CaVB2O6 (space group No. 148)
functional: the learned potential PET-OMATPES, at its own relaxed structure and not DFT's
volume from machine-learning force field relaxation without DFT refinement: 10.26 Å³ per atom
formation energy E_f from a purely MLIP-based relaxation: -2.782 eV per atom
MLIP E_hull (MLIP-relaxed structure): 43 meV/atom

IrSbSe2S (space group No. 62)
functional: r2SCAN+rVV10
mass per unit volume: 7.62 g/cm3
energy relative to competing phases: 46 meV/atom
atomization energy per atom: 4.15 eV per atom

AgNiCl4 (space group No. 10)
functional: HSE06
E_g (HSE06): 0.93 eV

CaRuCuGa (space group R3m)
functional: r2SCAN
formation energy from the elements: -0.16 eV per atom

SmRh3 (space group No. 166)
functional: PBE
rigidity modulus: 53 GPa
Young's modulus: 143 GPa

CsGeBr3 (space group No. 160)
functional: vdW-DF-cx
average volume per atom: 65.0 Å³ per atom

Lu2Se3 (space group No. 63)
functional: r2SCAN
average volume per atom: 24.5 Å³ per atom

Zr5Ti4Be12Te3 (space group No. 189)
functional: r2SCAN
bulk modulus K: 109 GPa

CoMnFeRuO6 (space group No. 146)
functional: r2SCAN+U
formation energy from the elements: -1.51 eV per atom

NaGaO2 (space group No. 166)
functional: r2SCAN
rigidity modulus: 84 GPa
Young's modulus: 210 GPa

Li4ZnF6 (space group No. 5), compare: mixture
functional: PBE against the same mixture
energy above the competing phase assemblage with the Perdew-Burke-Ernzerhof functional: 16 meV/atom

KInOF2 (space group No. 123)
functional: r2SCAN
mass per unit volume: 4.53 g/cm3
atomization energy per atom: 4.05 eV per atom

NaMn4HO4 (space group No. 82)
functional: a study of an altermagnet's splitting in HSE06 (with r2SCAN's k-mesh correction)
remark: from a coarse k-mesh
average altermagnetic spin splitting (HSE06): 0.131 eV

Tl2MgF4 (space group No. 139)
functional: HSE06
calculated E_gap: 4.70 eV

Na2LiBN2 (space group No. 136)
functional: HSE06
calculated smallest direct band-gap energy E_g,dir: 3.25 eV

Ga2HfO4 (space group No. 10), compare: mixture
functional: BEEF-vdW
E_f (BEEF-vdW): -2.370 eV per atom
BEEF-vdW ensemble standard deviation of the formation energy: 0.221 eV per atom
spread in the energy relative to the mixture of competing phases: 24 meV/atom
ensemble fraction with E < E(competing-phase mixture): 60 %

ZnSO4 (space group No. 82)
functional: DD-r2SCANH with spin-orbit coupling
calculated E_gap: 9.61 eV

WO3 (space group Pnma)
functional: r2SCAN+rVV10
rigidity modulus: 59 GPa
Young's modulus: 142 GPa

VO (space group No. 156)
functional: r2SCAN+U+rVV10
formation energy from the elements: -2.04 eV per atom
lab value: VO (Fm-3m): formation enthalpy = -432 kJ/mol (298 K)

Fe2O(PO4) (space group No. 109)
functional: PBE0
calculated smallest direct band-gap energy E_g,dir: 2.09 eV
mass per unit volume: 4.13 g/cm3
lab value: Fe2O(PO4) (Pnma): density = 4.18 g/cm³ (single crystal, direct density measurement)

Y5Mo2O12 (space group No. 12)
functional: r2SCAN
largest atomic magnetic moment: 0.20 μB
J_s: 0.05 T
ferromagnetic stabilization energy relative to the lowest competing magnetic order: 0.0 meV per magnetic atom

LuCd2 (space group No. 191)
functional: r2SCAN
rigidity modulus: 36.3 GPa
Young's modulus: 92 GPa

arsenolite (As4O6) (space group Fd-3m)
functional: r2SCAN+D4
mass per unit volume: 3.96 g/cm3
energy relative to competing phases: 9 meV/atom
lab value: density = 3.86 g/cm³ (cubic)

CoF4 (space group No. 143)
functional: r2SCAN+U
average volume per atom: 16.1 Å³ per atom

ZrCoInGa4 (space group No. 123)
functional: r2SCAN
net magnetization: 0.00 μ_B/atom

BaCo2O4 (space group Ama2)
functional: r2SCAN
largest atomic magnetic moment: 2.53 μB
J_s: 0.00 T
ferromagnetic stabilization energy relative to the lowest competing magnetic order: -295 meV per magnetic atom

YNi (space group No. 194)
functional: PBE
formation energy from the elements: -0.36 eV per atom

Li2PtF6 (space group No. 162)
functional: r2SCAN+rVV10
average volume per atom: 11.3 Å³ per atom
lab value: Li2PtF6 (P21/c): volume = 11.02 Å³/atom (diffraction)

MgMnPd2Te2 (space group No. 115)
functional: r2SCAN
bulk modulus K: 86 GPa

SrGaOsO5 (space group C2/c)
functional: r2SCAN
mass per unit volume: 6.79 g/cm3
energy relative to competing phases: -6 meV/atom
atomization energy per atom: 5.40 eV per atom

Ba3CrTe4Br (space group I4/mcm)
functional: PBE
net magnetization: 0.00 μ_B/atom

BaCoO2 (space group No. 152)
functional: r2SCAN+U
spin polarisation of the current along its most favourable direction: 0.0 %
largest altermagnetic band splitting: 0.00 eV
average AM spin splitting: 0.000 eV